| crystal | symmetry | system | functional | remark | result | experiment |
|---|---|---|---|---|---|---|
| half-Heusler MgPdSb | F-43m | - | DFT-PBEsol | - | electron-phonon coupling parameter 0.332; electron mean free path λ (300 K) 11.87 nm | - |
| tetragonal YMnIr<sub>2</sub>Al | I-4m2 | - | DFT (r2SCAN) | not the ground state | minimum optical phonon frequency ω<sub>min</sub> at the Γ point (imaginary modes negative) 95.17 1/cm | - |
| orthorhombic PdNi<sub>2</sub>AgSn<sub>2</sub> | Cmmm | (100) in-plane biaxial strain of +2.4% | BEEF-vdW | - | V/N 19.3 Å³ per atom | - |
| rhombohedral LuInSe<sub>2</sub> | R3m | (0001) in-plane biaxial strain of +0.5% | HISS | - | minimum optical phonon frequency ω<sub>min</sub> at the Γ point (imaginary modes negative) 37.80 1/cm | - |
| tetragonal Na<sub>2</sub>GeMoN<sub>4</sub> | I-4 | -0.8% axial strain in the [001] direction | BLYP | - | computed lowest direct band-gap energy E<sub>dir</sub> 1.991 eV | - |
| orthorhombic BaO<sub>2</sub> | Cmcm | - | DFT-PBEsol | - | static dielectric constant ε<sub>0</sub> 8.3 | BaO2 (I4/mmm): static permittivity 10.7 (298 K, at 2 MHz) |
| Na2CuAs | Cmcm | -1% uniaxial strain along [001] | r2SCANh | - | V/N 20.6 Å³ per atom | - |
| trigonal SrZnO<sub>2</sub> | P3<sub>1</sub>21 | - | r2SCAN+D4 | without LO-TO splitting | maximum zone-center phonon frequency (no LO-TO splitting) 648 1/cm | - |
| rhombohedral La<sub>2</sub>SbTe | R-3m | - | r2SCAN+SOC | - | formation enthalpy -1.73 eV/atom | - |
| monoclinic NiCu<sub>2</sub>Ag | P2/m | - | EAM (force field) | - | V/N 13.3 Å³ per atom | - |
| MgB2GeN4 | I-42m | - | PET-OMat-S (machine-learned potential) | - | formation enthalpy -0.50 eV/atom | - |
| BaSrAgBi | F-43m | - | DFT (r2SCAN) | - | unit cell dimension a 8.234 Å; density 6.446 g/cm^3; average distance from each atom to its closest neighbor 3.566 Å; shortest bond length from Ba to its first coordination sphere 3.566 Å; maximum first-shell bond length around barium 3.566 Å | - |
| trigonal SrMgPt<sub>2</sub>Si<sub>2</sub> | P-3m1 | - | DFT-PBEsol | - | ρλ perpendicular to the c-axis 9.345 10⁻¹⁶ Ω m²; product of resistivity and electron mean free path along the c direction 75.30 10⁻¹⁶ Ω m²; VRH Poisson's ratio 0.306; polycrystalline longitudinal elastic wave velocity v<sub>l</sub> 4.369 km/s; v<sub>t</sub> (polycrystal) 2.308 km/s; Debye temperature derived from elastic moduli 288.5 K | - |
| orthorhombic Ba<sub>2</sub>WO<sub>5</sub> | Pnma | +2% axial strain in the [001] direction | DFT (r2SCAN) | - | E<sub>strain</sub> 2.349 meV/atom; stress along the uniaxial loading direction (positive for tension) 2.405 GPa | - |
| tetragonal Mg<sub>4</sub>CdO<sub>5</sub> | I4/m | - | DD-RSH-CAM | - | computed lowest direct band-gap energy E<sub>dir</sub> 6.305 eV | - |
| rhombohedral As<sub>2</sub>S<sub>2</sub>Te | R3m | - | MGGAC | - | directionally averaged hole effective mass (harmonic mean) 0.437 m_0 | - |
| rhombohedral In<sub>3</sub>GaAlN<sub>5</sub> | R3m | - | PET-OMat-S (machine-learned potential) | without LO-TO splitting | maximum zone-center phonon frequency (no LO-TO splitting) 736 1/cm | - |
| NaCl-type GaTe | - | -1% axial strain in the [111] direction | DFT (LDA) | without LO-TO splitting | maximum zone-center phonon frequency (no LO-TO splitting) 96 1/cm | unstrained GaTe (monoclinic layered, C2/m): highest zone-centre phonon 283 cm⁻¹ (single crystal, 300 K, micro-Raman) |
| hexagonal NdCuSi | P6<sub>3</sub>/mmc | - | hybrid DFT (HSE06) | - | density of states within about 0.2 eV of the Fermi energy 0.171 states/eV per atom; spin polarization near the Fermi level 55.87 %; maximum local spin moment 3.030 μB | - |
| monoclinic Li<sub>2</sub>InBiTe<sub>4</sub> | P2/m | - | DFT-PBEsol | - | V/N 27.3 Å³ per atom | - |
| NbNi2 | Cmcm | - | DFT-PBEsol | - | formation enthalpy -0.27 eV/atom | - |
| tetragonal NaGaSnO<sub>4</sub> | I-4 | at the lattice parameters of NaGaGeO<sub>4</sub> | HSE06+BSE | - | E<sub>B</sub> of the lowest-lying direct exciton 0.654 eV; lowest bright exciton energy 3.487 eV; n<sub>BSE</sub>(589 nm) 1.908 | - |
| rhombohedral Ba<sub>3</sub>P<sub>2</sub>Se<sub>8</sub> | R-3m | - | DFT-PBEsol | doubtful: the gap is so narrow that the bands may be inverted | electron effective mass m* 0.17 m_0 | - |
| trigonal CoAuAgIn<sub>2</sub> | P3m1 | - | DFT-PBEsol | - | net magnetization 0.21 Bohr magnetons per atom | - |
| TaMoGe2Si2 | #38 | - | rev-vdW-DF2 | - | density of states within about 0.2 eV of the Fermi energy 0.288 states/eV per atom | - |
| rhombohedral RbAu<sub>3</sub>Si | R3m | - | N12 | without LO-TO splitting | maximum zone-center phonon frequency (no LO-TO splitting) 300 1/cm | - |
| orthorhombic Pd<sub>2</sub>InHf | Cmmm | - | hybrid DFT (HSE06) | - | V/N 18.2 Å³ per atom | - |
| tetragonal Ti<sub>2</sub>Co | I4/mcm | - | PET-OMAD-S (machine-learned potential) | - | V/N 14.3 Å³ per atom | Ti2Co (Fd-3m): volume 12.70 Å³/atom (diffraction) |
| orthorhombic C<sub>4</sub>N<sub>6</sub> | Cmce | P = 6 GPa | HSE06+D3(BJ) | - | V/N 10.8 Å³ per atom | C4N6 (Cmce) at ambient pressure: volume 14.21 Å³/atom (150 K, diffraction) |
| tetragonal LaZn<sub>5</sub>P | P4/mmm | - | optB88-vdW | - | density of states within about 0.2 eV of the Fermi energy 0.589 states/eV per atom | - |
| trigonal AsSeCl | P3m1 | - | HSE06+D3 | - | minimum optical phonon frequency ω<sub>min</sub> at the Γ point (imaginary modes negative) 88.72 1/cm | - |
| Nb3C2 | R3m | - | optB88-vdW | doubtful: it includes the strain energy of another functional's geometry | formation enthalpy -0.54 eV/atom | - |